Computed values

formula  space group  system  method  result  experiment
ordered Ge1.5Si1.5N4  C2, #5  (010) biaxial strain, ε = +2%  PBE  lattice parameter a 9.622 angstrom; b-axis length 6.550 angstrom; c-axis lattice parameter 6.753 angstrom; calculated density 4.527 g/cc; average nearest-neighbor distance 1.783 angstrom; minimum first-shell distance around Si 1.749 angstrom  -
hexagonal close-packed rhodium  -  -  PBEsol  lattice parameter a 2.688 angstrom; c-axis lattice parameter 4.329 angstrom; average distance from the Rh site to its 12 nearest neighbors 2.676 angstrom  -
lead metagermanate  R32, #155  -  PBE  lattice parameter a 5.755 angstrom; c-axis lattice parameter 14.08 angstrom; calculated density 8.091 g/cc; average nearest-neighbor distance 2.060 angstrom  PbGeO3 (phase not stated): density 6.54 g/cm³ (single crystal)
pyrochlore calcium pyrotantalate  -  (111) biaxial strain, ε = +1.5%  PBEsol  lattice parameter a 10.50 angstrom; calculated density 6.358 g/cc; average nearest-neighbor distance 2.057 angstrom; minimum first-shell distance around O 1.968 angstrom; first-shell O bond distance (max.) 2.280 angstrom; out-of-plane strain normal to (111) -0.787 %  unstrained Ca2Ta2O7 (pyrochlore, Fd-3m): a = 10.42 Å
CoCuPSb  P3m1, #156  (11-20) biaxial strain, ε = +2%  PBE  lattice parameter a 3.727 angstrom; c-axis lattice parameter 5.536 angstrom; calculated density 7.008 g/cc; average nearest-neighbor distance 2.379 angstrom; minimum first-shell distance around Co 2.265 angstrom; first-shell Co bond distance (max.) 2.618 angstrom  -
cubic lanthanum aluminate  -  -  PBE  lattice parameter a 3.819 angstrom; calculated density 6.374 g/cc; average nearest-neighbor distance 2.068 angstrom; minimum first-shell distance around La 2.701 angstrom; first-shell La bond distance (max.) 2.701 angstrom  a = 3.792 Å (cubic, cubic cell); LaAlO3 (pseudocubic perovskite, R-3c): density 6.51 g/cm³ (single crystal, 298 K)
CoAl2  P-3m1  -  PBEsol  lattice parameter a 2.758 angstrom; c-axis lattice parameter 6.064 angstrom; calculated density 4.693 g/cc; average nearest-neighbor distance 2.427 angstrom; minimum first-shell distance around Co 2.427 angstrom; first-shell Co bond distance (max.) 2.427 angstrom  -
ordered W0.25Mo0.75S0.5Se1.5  P3m1, #156  -  rVV10  lattice parameter a 3.318 angstrom; c-axis lattice parameter 25.94 angstrom; calculated density 6.778 g/cc; average nearest-neighbor distance 2.527 angstrom  -
tetragonal silver gallium sulfide  -  -  PBE  lattice parameter a 5.772 angstrom; c-axis lattice parameter 10.62 angstrom; calculated density 4.538 g/cc; average nearest-neighbor distance 2.379 angstrom  a = 5.757, c = 10.304 Å (chalcopyrite), density 4.702 g/cm³ (298 K)
cadmium germanium nitride  P3m1, #156  -  PBEsol  lattice parameter a 3.279 angstrom; c-axis lattice parameter 5.776 angstrom; calculated density 6.577 g/cc; average nearest-neighbor distance 1.924 angstrom  -
Mo3S6Se2Ta  P3m1, #156  -  PBE+D3(BJ)  lattice parameter a 3.220 angstrom; c-axis lattice parameter 24.36 angstrom; calculated density 6.218 g/cc; average nearest-neighbor distance 2.438 angstrom; minimum first-shell distance around Mo 2.403 angstrom; first-shell Mo bond distance (max.) 2.526 angstrom  -
ordered Mg0.5Zn0.5O  Cm, #8  -  PBEsol  lattice parameter a 11.77 angstrom; b-axis length 3.269 angstrom; c-axis lattice parameter 7.621 angstrom; calculated density 4.261 g/cc; average nearest-neighbor distance 1.969 angstrom; angle between the a and c axes of the conventional cell 103.9 deg  -
Sc2FeRh5B2  P4/mbm  -  PBE  lattice parameter a 9.287 angstrom; c-axis lattice parameter 3.086 angstrom  a = 9.268, c = 3.057 Å (diffraction)
V4Sb2O9  Pbam  -  PBE+U  lattice parameter a 8.198 angstrom; b-axis length 8.468 angstrom; c-axis lattice parameter 6.135 angstrom  -
O13Pb4Sb2Zr2  Imm2, #44  uniaxial [100] strain of -2.4%  r²SCAN  lattice parameter a 7.363 angstrom; b-axis length 7.611 angstrom; c-axis lattice parameter 10.80 angstrom; calculated density 8.025 g/cc; average nearest-neighbor distance 2.076 angstrom; minimum first-shell distance around O 1.971 angstrom  -
LaNi2P2  I4/mmm, #139  uniaxial [110] strain of +1%  PBE  lattice parameter a 4.024 angstrom; c-axis lattice parameter 9.612 angstrom; calculated density 6.789 g/cc; average nearest-neighbor distance 2.471 angstrom; minimum first-shell distance around La 3.095 angstrom; first-shell La bond distance (max.) 3.134 angstrom  unstrained LaNi2P2 (I4/mmm): a = 4.014, c = 9.647 Å (room-temperature powder XRD)
As2BaHgSr  P3m1, #156  -  PBEsol  lattice parameter a 4.608 angstrom; c-axis lattice parameter 8.151 angstrom; calculated density 6.375 g/cc; average nearest-neighbor distance 2.987 angstrom  -
ordered Ga0.25Al0.75N  Pm, #6  (010) biaxial strain, ε = +2%  PBEsol  lattice parameter a 5.144 angstrom; b-axis length 3.095 angstrom; c-axis lattice parameter 5.526 angstrom; calculated density 3.901 g/cc; average nearest-neighbor distance 1.912 angstrom; minimum first-shell distance around N 1.902 angstrom  -
Li2MoO4Zr  P-6m2, #187  -  PBEsol  lattice parameter a 2.932 angstrom; c-axis lattice parameter 10.50 angstrom; calculated density 5.627 g/cc; average nearest-neighbor distance 2.061 angstrom; minimum first-shell distance around Zr 2.198 angstrom; first-shell Zr bond distance (max.) 2.198 angstrom  -
Cu3O12Ti4Y  Im-3, #204  -  PBE  lattice parameter a 7.472 angstrom; calculated density 5.278 g/cc; average nearest-neighbor distance 2.013 angstrom; minimum first-shell distance around Cu 2.018 angstrom; first-shell Cu bond distance (max.) 2.018 angstrom  -
CdZn2S3  P3m1  -2.4% uniaxial strain along [1-100]  r²SCAN  lattice parameter a 3.848 angstrom; c-axis lattice parameter 19.50 angstrom; calculated density 4.429 g/cc; average nearest-neighbor distance 2.355 angstrom; minimum first-shell distance around S 2.317 angstrom; first-shell S bond distance (max.) 2.527 angstrom  -
C40 chromium disilicide  -  -  PBEsol  lattice parameter a 4.376 angstrom; c-axis lattice parameter 6.327 angstrom; calculated density 5.136 g/cc; average nearest-neighbor distance 2.458 angstrom  a = 4.42 Å (γ hP9), density 4910 kg/m³, or 4.91 g/cm³ (C40)
GeO6Si2  C222, #21  (001) biaxial strain, ε = -1%  r²SCAN  lattice parameter a 5.068 angstrom; b-axis length 8.934 angstrom; c-axis lattice parameter 5.727 angstrom; calculated density 2.879 g/cc; average nearest-neighbor distance 1.620 angstrom; minimum first-shell distance around Ge 1.725 angstrom  -
cesium manganese iodide  P63/mmc, #194  -  r²SCAN  lattice parameter a 8.283 angstrom; c-axis lattice parameter 6.946 angstrom; calculated density 4.575 g/cc; average nearest-neighbor distance 3.155 angstrom; minimum first-shell distance around Cs 4.142 angstrom; first-shell Cs bond distance (max.) 4.250 angstrom  a = 8.18, c = 6.95 Å (single crystal, X-ray diffraction)